- alpha-Ga2O3, (0001) slab, film 4.5 angstroms in thickness: r²SCAN theoretical electronic band gap 2.87 eV; vs measured: bulk Ga2O3 (α, corundum, R-3c): band gap = 5.1 eV
- Be2Cd2STe3 (Pmm2, No. 25): r²SCAN theoretical electronic band gap 1.55 eV
- Ag2SiS3 (Cmc2_1, No. 36): GGA-PBEsol theoretical electronic band gap 1.13 eV
- Co2NiAg (P4mm), (110) surface, 3.7 Å film: AM05 theoretical electronic band gap 0.00 eV
- BaCdO2 (Pnma, No. 62): HSE06 theoretical electronic band gap 2.32 eV
- Sr2Au3Ga6 (P-62m, No. 189), (10-10) slab, film 20.3 angstroms in thickness: HSE06 theoretical electronic band gap 0.00 eV
- In3PAs2 (I-4m2, No. 119), (100) slab, film 4.3 angstroms in thickness: GGA-PBEsol theoretical electronic band gap 1.48 eV; vs measured: bulk In3PAs2 (alloy, F-43m): band gap = 0.7 eV (0 K, transmission edge and photoluminescence)
- Pd4Sn (Fdd2, No. 43): GGA-PBEsol theoretical electronic band gap 0.00 eV
- CaPb2SnTeS3 (Pm): HSE06 theoretical electronic band gap 0.83 eV
- Ge3C (Imm2, No. 44), (010) slab, film 11.8 angstroms in thickness: HSE06 theoretical electronic band gap 0.00 eV
- ordered Mg0.75Zn0.25O (Imm2, No. 44), (100) slab, film 8.7 angstroms in thickness: vdW-DF-C09 theoretical electronic band gap 2.48 eV
- CsKSiH6 (F-43m), (110) surface, 8.6 Å film: HSE06 theoretical electronic band gap 3.09 eV